[PBEsol+SOC] ZnAuZrMg (space group F-43m): average volume per atom = 17.7 A^3/atom
[vdW-DF-cx] Bi2SrO6 (space group P-31m): average volume per atom = 16.6 A^3/atom [experiment: volume 15.77 Å³/atom (diffraction)]
[DFT (PBEsol)] La2OTe2 (space group Ibam): average volume per atom = 27.2 A^3/atom
[SevenNet-l3i5 (machine-learned potential)] Cu2GeS2Te (space group Imm2), uniaxial [010] strain of -2%: average volume per atom = 21.3 A^3/atom